Simulation summary

1. monoclinic zirconium oxide, +0.75% biaxial strain in the (001) plane: LDA calculated direct band gap 3.598 eV; vs experiment: unstrained ZrO2 (monoclinic, P21/c): smallest direct gap = 5.3 eV (electron energy loss spectroscopy)
2. PbGe7 in P3m1, +3.6% uniaxial strain along [1-100]: GFN1-xTB (tight binding) N(E) within ~0.2 eV of EF 0.125 states/eV per atom, total energy per atom referenced to zero strain 6.188 meV atom⁻¹, uniaxial stress σ (positive in tension) 2.188 GPa
3. ordered ZnS₀.₅Te₀.₅ in R3m, #160: PBEsol a-axis length 4.046 Å, lattice parameter c 19.86 Å, D_calc 5.137 g/cm3, mean nearest-neighbour distance 2.400 Å
4. SnSi4C5 in I-4m2, -1.5% biaxial strain in the (100) plane: PBEsol lattice parameter c 22.21 Å, D_calc 4.371 g/cm3, mean nearest-neighbour distance 1.904 Å, minimum first-shell distance around Sn 2.099 Å, longest Sn bond length in the first coordination shell 2.104 Å, out-of-plane strain normal to (100) 0.591 %
5. CuInC₂O₆ in R3̄, #148: PBEsol average volume per atom 10.3 Å^3/atom
6. SrCa₃Zn₂N₄ in Amm2, #38, +0.75% biaxial strain in the (001) plane: r2SCAN average volume per atom 17.1 Å^3/atom
7. Au₂PdInSn₄ in Pmn2₁, #31, at 0.5 GPa: PBEsol N(E) within ~0.4 eV of EF 0.391 states/eV per atom
8. GdCoAgB2 in I-4m2, at 12 GPa: PBEsol N(E) within ~0.2 eV of EF 0.742 states/eV per atom, DOS spin polarization near EF -10.11 %, maximum local spin moment 6.804 Bohr magnetons
9. ordered W₀.₅Mo₀.₅O₂ in P6̄m2, #187, -2% biaxial strain in the (0001) plane: PBEsol effective mass of electrons 0.66 mₑ
10. HfPd₂Te₄Se₂ in P3m1, #156: PBE N(E) within ~0.2 eV of EF 0.486 states/eV per atom
11. VAlO₃ in R3̄, #148, -3% biaxial strain in the (0001) plane: optB86b-vdW calculated bandgap 0.00 eV
12. α-trimagnesium diantimonide: r2SCAN (remark: without LO-TO splitting) maximum zone-center phonon frequency (no LO-TO splitting) 250 cm-1
13. HfTiV₂O₈ in C222, #21, -1.5% biaxial strain in the (010) plane: PBEsol N(E) within ~0.4 eV of EF 0.420 states/eV per atom, DOS spin polarization near EF 89.48 %, maximum local spin moment 0.962 Bohr magnetons, total energy per atom referenced to zero strain 4.980 meV atom⁻¹, mean in-plane stress (negative in compression) -4.352 GPa
14. ordered Cd₀.₅Zn₀.₅O in P4̄m2, #115: PBEsol D_calc 6.329 g/cm3, mean nearest-neighbour distance 2.030 Å, a-axis length 3.355 Å, lattice parameter c 4.891 Å, average distance from the O site to its 4 nearest neighbors 2.080 Å
15. ordered GaP₀.₂₅As₀.₇₅ in P3m1, #156, at 1.5 GPa: PW91 hole effective mass mh* harmonically averaged over directions 0.100 mₑ
16. sodium ferrite in P4₁2₁2, #92, started as P212121: HSE06 (remark: not the ground state; doubtful: it includes the strain energy of another functional's geometry) energy difference ΔE with respect to the P41212 phase -0.08 meV atom⁻¹
17. L12 Ni₃Au: WC N(E) within ~0.2 eV of EF 1.701 states/eV per atom, ⟨vF⟩ 2.164 10⁵ m/s, DOS spin polarization near EF -78.19 %, maximum local spin moment 0.529 Bohr magnetons
18. Mo2Ni3Ag3 in Pm: PBEsol minimum first-shell distance around Ag 2.610 Å, longest Ag bond length in the first coordination shell 2.930 Å
19. BaCaZr₂O₆ in P4/mmm, #123: PBE a-axis length 4.187 Å, lattice parameter c 8.370 Å, D_calc 5.159 g/cm3, mean nearest-neighbour distance 2.250 Å
20. ordered Hf₀.₅Ti₀.₅N in C2/m, #12: MS2 N(E) within ~0.2 eV of EF 0.385 states/eV per atom
21. SrFe2HfO6 in P4/mmm: HSE06 maximum local spin moment 3.944 Bohr magnetons
22. PtPdSi in Pm, #6, +2.25% biaxial strain in the (001) plane: SevenNet-l3i5 (machine-learned potential) total energy per atom referenced to zero strain 6.699 meV atom⁻¹, mean in-plane stress (negative in compression) 3.059 GPa
23. InAgO in P4₂22, #93: r2SCAN N(E) within ~0.4 eV of EF 0.250 states/eV per atom
24. W₂MoSi₆ in C222, #21, -1.5% uniaxial strain along [001]: PBEsol (remark: without LO-TO splitting) maximum zone-center phonon frequency (no LO-TO splitting) 440 cm-1
25. Heusler LiPd₂Ge in Fm3̄m, #225: PW91+SOC N(E) within ~0.2 eV of EF 0.458 states/eV per atom, ⟨vF⟩ 7.004 10⁵ m/s
26. dipotassium sulfide in Fm3̄m, #225: LDA calculated bandgap 2.31 eV
27. hexagonal GST147: rev-vdW-DF2 a-axis length 4.304 Å, lattice parameter c 23.65 Å, D_calc 6.358 g/cm3, mean nearest-neighbour distance 3.033 Å, minimum first-shell distance around Ge 3.003 Å, longest Ge bond length in the first coordination shell 3.003 Å; vs experiment: a = 4.21, c = 23.65 Å (hexagonal), density = 6.503 g/cm³ (trigonal, calculated from lattice parameters)
28. ordered Sn₀.₈₇₅Si₀.₁₂₅ in P3m1, #156: PBE elastic stiffness coefficient c44 19.18 GPa, Poisson's ratio (Voigt–Reuss–Hill average) 0.267, Vickers hardness (empirical model) 3.268 GPa, longitudinal wave velocity of the polycrystalline aggregate 3.627 km/s, shear sound speed (polycrystalline) 2.046 km/s, θD from the mean sound velocity 208.2 K
29. ordered Cd₀.₇₅Hg₀.₂₅Se in P4̄3m, #215: PBEsol longitudinal wave velocity of the polycrystalline aggregate 3.409 km/s, shear sound speed (polycrystalline) 1.557 km/s, θD from the mean sound velocity 171.5 K
30. Pt₃NiGe₂Si₂ in Pm, #6, +2.4% uniaxial strain along [001], other dimensions held: vdW-DF-cx N(E) within ~0.4 eV of EF 0.309 states/eV per atom
31. Sc₅AlN₆ in P4/mmm, #123: r2SCAN calculated direct band gap 0.403 eV
32. FeCl2, sheet, on the lattice of MgCl2: AM05 net magnetization 1.33 μB per atom